DFT results

Crystal & Space group & Functional & Static dielectric constant & experimental value \\
\hline
YAG (Y3Al5O12) & Ia-3d & HSEsol & 10.7 & static permittivity 10.6 (garnet) \\
Ba2EuSbO6 & Fm-3m & hybrid DFT (HSE06) & 23.2 & static permittivity 16.3 (at 1 MHz) \\
6H-Ba3ZnSb2O9 & - & hybrid DFT (HSE06) & 22.8 & static permittivity 13 (ceramic, at 7.7 GHz) \\
SrGa2S4 & Fddd & DFT (PBE) & 9.7 & static permittivity 14 (orthorhombic) \\
Na2W2O7 & #64 & r2SCANh & 8.4 & static permittivity 8.1 (ceramic, microwave frequency) \\
BiTeI & P3m1 & r2SCAN+rVV10 & 25.7 & - \\
fluorite-type BaF2 & - & DFT (PBEsol) & 8.5 & static permittivity 7.34 (temperature doubtful, printed as about 20 K) \\
triclinic ZnMoO4 & - & PBE0 & 9.1 & static permittivity 8.67 (ceramic, microwave frequency) \\
beta-Ga2O3 & - & r2SCAN+rVV10 & 10.9 & static permittivity 10 (β, monoclinic) \\
livingstonite (HgSb4S8) & - & DFT (PBEsol) & 87.9 & static permittivity 105 (livingstonite, along c, 295 K, at 10 GHz) \\
zinc blende BP & - & r2SCAN+D3 & 8.8 & static permittivity 11 \\
wolframite-type ZnWO4 & - & BLYP & 22.2 & static permittivity 15 (microwave permittivity) \\
C & #227 & r2SCANh & 5.7 & static permittivity 5.7 (cubic) \\
KF & #225 & DFT (r2SCAN) & 5.4 & static permittivity 5.5 (table mostly at 300 K) \\
CoCr2O4 spinel & - & r2SCAN+D4, with HSE06's ε∞ & 10.4 & - \\
MgTa2O6 & #136 & DFT (PBEsol) & 32.0 & static permittivity 28 (powder, microwave dielectric measurement) \\